Calculated properties

compound & symmetry & system & theory & volume per atom [Å³ per atom] & lab value \\
\hline
Cr2GeO5 & P-1 & - & r2SCAN+U+rVV10 & 10 & - \\
ordered K$_{0.75}$Li$_{0.25}$Ge & No. 62 & - & r²SCAN & 29 & - \\
Pd13Se2 & P-1 & - & r²SCAN & 15 & - \\
Fe4O5 & C2 & - & r2SCAN+U & 12 & Fe4O5 (Cmcm): volume 9.94 Å³/atom (diffraction) \\
SmCs$_{3}$Sb$_{2}$ & P$\bar{4}$3m & - & r2SCAN+rVV10 & 55 & - \\
CdSrFr$_{4}$Te$_{4}$ & I222 & - & r2SCAN+rVV10 & 50 & - \\
BaSb$_2$Te$_4$ & No. 43 & treated as non-magnetic & HSEsol & 35 & - \\
Hf$_2$FeAl$_3$ & No. 212 & - & r²SCAN & 16 & - \\